DFT results

formula	symmetry	case	theory	remark	calculated direct band gap [eV]	experiment
C₁₂H₄F₄Cl₂Se₂	P1̄	uniaxial [010] strain of -0.5%	rVV10	-	1.456	-
B₂PAs	Cm	-	HLE17	-	2.104	-
La2Ti2SiO9	C2/m	-	PBEsol	-	2.726	-
Cs₂PdHg₂Cl₈	C2/m	-	HSE06	-	3.586	-
SbAs₅S₃Se₆	Cm	uniaxial [100] strain of +3%	rev-vdW-DF2	doubtful: the gap is so narrow that the bands may be crossed or inverted	0.145	-
Mg₂AuInS₄	I4̄2m	+3% isotropic strain within the (001) plane	WC	-	1.078	-
Si3Ge5	R3m	-1.5% biaxial strain in the (0001) plane	evGW0@r2SCAN	-	1.671	-
β-plumbous oxide	-	at 0.5 gigapascals	HSEsol	-	3.288	PbO (P4/nmm) at ambient pressure: smallest direct gap = 2.84 eV (300 K, optical absorption)
ordered MgGe₀.₅Si₀.₅O₃	Cc	uniaxial strain ∥ [001]: +2.4%, transverse dimensions constant	PBEsol	-	3.300	-
NaAgBaFeV2O8	P3m1	+1% biaxial strain in the (0001) plane	PBEsol	doubtful: a missing or small moment may come from starting with too little spin, or none	0.897	-
ordered TiRu₂Sn₀.₂₅Ge₀.₇₅	Pm3̄m	-	r2SCAN-L	doubtful: the gap is so narrow that the bands may be crossed or inverted	0.024	-
BaBiSe₂F	P4/nmm	uniaxial [110] strain of +1.5%	PBEsol	-	0.542	-